Computed values

Task: estimate the PET-OMat-S+D3(BJ) (machine-learned potential) result for TaSbO5 (I4mm).
Answer: volume 18.7 Å³ per atom

Task: estimate the PET-OMat-S (machine-learned potential) result for ordered TiSi0.75Ge0.25 (Pmmm) (-2% biaxial strain in the (010) plane).
Answer: volume 14.9 Å³ per atom

Q: What does PET-OMAD-S (machine-learned potential) give for Sn3STe2 (I4/mmm)?
A: The volume is 28.6 Å³ per atom.

Q: What does DFT-PBE give for gamma-Ge3N4 (Fd-3m)?
A: The volume is 10.4 Å³ per atom.

Task: estimate the DFT-r2SCAN result for Ta4WZr2C7 (Cm).
Answer: volume 11.5 Å³ per atom

In the lab, ScN (Fm-3m) shows a volume of 10.94 Å³/atom (diffraction).
Task: estimate the WC result for rock-salt ScN (Fm-3m).
Answer: volume 11.2 Å³ per atom

As measured, GeSe (Pnma) has a volume of 22.91 Å³/atom (diffraction).
Q: What does DFT-PBEsol give for cubic GeSe?
A: The volume is 21.5 Å³ per atom.

Q: What does revPBE give for Ti3HfCP3 (R3m) (-4.5% uniaxial strain along [0001])?
A: The volume is 14.7 Å³ per atom.

Q: What does DFT-PBE give for GeSiN2O (Cm)?
A: The volume is 13.2 Å³ per atom.

Task: estimate the DFT-PBEsol result for Hg3S2Te (I-4m2).
Answer: volume 28.4 Å³ per atom

Task: estimate the DFT-PBE result for VReIr6 (P-6m2) (-1.5% biaxial strain in the (10-10) plane).
Answer: volume 14.0 Å³ per atom

Experiment gives C (P63/mmc) a volume of 8.82 Å³/atom (diffraction).
Q: What does r2SCAN+rVV10 give for graphite (C) (P63/mmc)?
A: The volume is 8.7 Å³ per atom.